Computed values

Q: What does vdW-DF-cx give for MnHfF6 (space group R-3)?
A: The net spin moment is 0.6 Bohr magnetons per atom.

Task: estimate the r²SCAN+rVV10 result for LiMgPdSn-type CrFeCoGe (-0.8% biaxial strain in the (001) plane).
Answer: net spin moment 0.8 Bohr magnetons per atom
Experimentally, unstrained CrFeCoGe (F-43m) has a saturation moment per atom of 0.7625 μB (polycrystal, 1.8 K, VSM).